DFT results

At the r2SCAN level, RuCoAg2Al6 (P3m1) shows a V/N of 15.8 Å³ per atom.
At the rev-vdW-DF2 level, trigonal VPt2Se6 (vanadium platinum selenide) (P-3m1) shows a V/N of 20.8 Å³ per atom.
At the PET-OMAD-S (machine-learned potential) level, rhombohedral intermetallic Ca4Pd2Au (R-3m) shows a V/N of 24.5 Å³ per atom.
According to HSE06, rhombohedral CaLa2SnO6 (calcium lanthanum tin oxide) (R-3) has a V/N of 14.6 Å³ per atom.
As measured, YSb (Fm-3m) has a volume of 29.28 Å³/atom (diffraction). At the HSEsol level, CsCl-type YSb (Pm-3m) shows a V/N of 26.5 Å³ per atom.
According to r2SCAN, Ga5Al2As3Sb4 (R3m) has a V/N of 26.3 Å³ per atom.
According to PBEsol, LaBiO2Te (P21/m) has a V/N of 22.6 Å³ per atom.
According to HSE06, tetragonal intermetallic Pt3Ni5 (I-4m2) (remark: doubtful: the cell isn't fully relaxed) has a V/N of 13.1 Å³ per atom.
According to PBEsol, rhombohedral NaBrF2 (R-3m) ((0001)-plane biaxial strain: -2.4%) has a V/N of 17.6 Å³ per atom.
At the PBEsol level, tetragonal intermetallic Sr2PdLi (P4/mmm) shows a V/N of 29.7 Å³ per atom.
According to PBEsol, tetragonal SrFeAlSe4 (strontium iron aluminum selenide) (P4/nbm) (pressure: 3 GPa) has a V/N of 23.6 Å³ per atom.
According to CHGNet 0.3.0 (machine-learned potential), anti-ThCr2Si2-type BiGd2O2 ((001)-plane biaxial strain: +1%) has a V/N of 21.1 Å³ per atom.
In the lab, In2Si2O7 (C2/m) shows a volume of 11.89 Å³/atom (300 K, diffraction). According to PBEsol, In2Si2O7 (P21/m) has a V/N of 11.8 Å³ per atom.
Experimentally, CdSe (P63mc) has a volume of 28.05 Å³/atom (diffraction). According to PBEsol+D3, rhombohedral cadmium selenide (R-3m) has a V/N of 25.1 Å³ per atom.
At the r2SCAN level, orthorhombic intermetallic Zr2ScCo3 (Immm) shows a V/N of 15.6 Å³ per atom.
At the HSE06 level, AlTaNi2 (P4/mmm) shows a V/N of 12.8 Å³ per atom.